hybrid DFT (HSE06) gives a sheet of MnFeP2Se6 a largest spin moment on one atom of 4.447 μB.

PBEsol+D3 gives ZnGeCl6 (R-3) a mean electron effective mass of 0.49 m_e.

DFT (PBE) gives ZnGePSb (Pmm2, no. 25) (lattice parameters set to ZnSiPSb values) (remark: doubtful) a density of states within about 0.2 eV of the Fermi level of 0.175 states/eV per atom.

PBE+U gives BaEuSi4 (barium europium silicide) (Pnma, no. 62) a formation energy of -0.37 eV/atom.

DFT (PBEsol) gives a 2D slab of ZrTiS2Se2 (uniaxial ε = +2% along the shortest lattice translation) (remark: doubtful) a density of states within about 0.2 eV of the Fermi level of 0.104 states/eV per atom.

Stillinger-Weber (force field) gives wurtzite ZnSe (P63mc) (-0.5% uniaxial strain along [0001]) a volume of 22.7 Å³/atom. Measurements on unstrained ZnSe (P63mc) find a volume of 22.39 Å³/atom (diffraction).

PW91 predicts that a 2D slab of ReMoSe4 (rhenium molybdenum selenide) has a density of states within about 0.2 eV of the Fermi level of 0.425 states/eV per atom.

DFT (PBEsol) predicts that 4H-SiC (P63mc, no. 186) has a lowest optical phonon at the zone centre (negative if imaginary) of 188.7 cm⁻¹ and a mean electronic relative permittivity of 7.209. Experiment gives it an electronic permittivity of 6.78 (4H, along c).

rev-vdW-DF2 predicts that Ge3Si3N8 (Pm, no. 6) (+1% [001] uniaxial strain) has a calculated smallest direct gap of 3.148 eV.

PET-OMat-S (machine-learned potential) gives NiMnSb (nickel manganese antimonide) (I-4m2, no. 119) (remark: not the ground state) a formation energy of -0.21 eV/atom.

hybrid DFT (HSE06) gives ZnGeN2 (P3m1) (+2.4% biaxial strain in the (10-10) plane) (remark: doubtful: the gap is so narrow that the bands may be crossed or inverted) a calculated band gap of 0.09 eV. In experiments on unstrained ZnGeN2 (Pna21), the band gap is 3.4 eV (photoluminescence).

DFT-LDA gives a 2D slab of MoSSe an electron affinity of 4.24 eV.

SevenNet-0 (machine-learned potential) gives a 2D slab of TiBr2 (titanium bromide) (uniaxial ε = +1.2% along the shortest lattice translation) an energy relative to the unstrained cell of 0.660 meV/atom and a uniaxial stress, positive in tension of 0.461 N/m.

DFT (PBEsol) predicts that In2CS (R3m, no. 160) ((0001) biaxial strain, ε = -1%) has an energy relative to the unstrained cell of 2.522 meV/atom and a mean in-plane stress, positive in tension of -1.888 GPa.

MACE-MPA-0 (machine-learned potential) predicts that In2GaAlO6 (P-6m2) (remark: without LO-TO splitting) has a highest zone-center phonon frequency of 685 cm-1.

DFT (r2SCAN) gives SrAl2ZrO6 (strontium aluminum zirconium oxide) (R32, no. 155) a formation energy of -3.34 eV/atom.

DFT-LDA predicts that CuPt-ordered In2AsSb ((11-20) in-plane biaxial strain of +1.6%, no out-of-plane cell relaxation) has an energy relative to the unstrained cell of 5.868 meV/atom and a mean in-plane stress, positive in tension of 1.828 GPa.

PET-OMat-S (machine-learned potential) gives cubic LaTiO3 (Pm-3m) a volume of 12.4 Å³/atom. Experiment gives LaTiO3 (Pm-3m) a volume of 12.05 Å³/atom (diffraction).

DFT (r2SCAN) predicts that Ba2SrTi3O9 (Cmmm) (-0.8% uniaxial strain along [100]) has a volume of 12.5 Å³/atom.

PET-OMat-S (machine-learned potential) predicts that rhombohedral LaAlO3 (R-3c) (+0.8% biaxial strain in the (0001) plane) has a volume of 11.3 Å³/atom. When unstrained LaAlO3 (R-3c) is measured, the volume is 10.85 Å³/atom (diffraction).

rSCAN predicts that Ti3Ir3GeSi2 (P-6, no. 174) has a density of states within about 0.2 eV of the Fermi level of 0.646 states/eV per atom.

LAK gives WTiV2O8 (tungsten titanium vanadium oxide) (C2/m, no. 12) a net magnetic moment of 0.33 μB/atom.

DFT (PBEsol) gives NaLaHf2O6 (sodium lanthanum hafnium oxide) (Amm2, no. 38) (under an applied pressure of 2 GPa) a mean electron effective mass of 0.76 m_e.

DFT-LDA predicts that AlGa (P4/mmm) has a volume of 16.3 Å³/atom.

LAK predicts that NbW3Se8 (niobium tungsten selenide) (P-6m2, no. 187) ((0001) in-plane biaxial strain of +3%, no out-of-plane cell relaxation) has a calculated band gap of 0.00 eV.

SevenNet-l3i5 (machine-learned potential) gives WMo3N2 (tungsten molybdenum nitride) (C2/m, no. 12) ((010) biaxial strain, ε = -2%) a volume of 11.9 Å³/atom.

HSE06@PBE predicts that MoSeTe (P-6m2, no. 187) has a calculated smallest direct gap of 1.073 eV.

PBE+D3(BJ) predicts that CaAsTe3 (R-3, no. 148) has a bulk modulus of 15 GPa.

rigid-ion Morse (force field) predicts that GeSi3O8 (C2/m, no. 12) ((001) biaxial strain, ε = +1%) has an energy relative to the unstrained cell of 3.128 meV/atom and a mean in-plane stress, positive in tension of 5.770 GPa.

PBE+D3(BJ) predicts that WReSe4 (P-6m2) has a density of states within about 0.2 eV of the Fermi level of 0.547 states/eV per atom, a spin polarisation near the Fermi level of 10.45 % and a largest spin moment on one atom of 0.321 μB.

MACE-MPA-0 (machine-learned potential) gives TiNbNO3 (P21, no. 4) a formation energy of -2.41 eV/atom.

SevenNet-l3i5+D3(BJ) (machine-learned potential) gives SbAlSe2Te (R3m, no. 160) a shear modulus (Hill average) of 13.94 GPa, a Young's modulus (Hill average) of 37.06 GPa, an elastic constant C11 of 57.46 GPa, an elastic constant C12 of 37.12 GPa, an elastic constant C13 of 24.75 GPa and an elastic constant C33 of 44.54 GPa.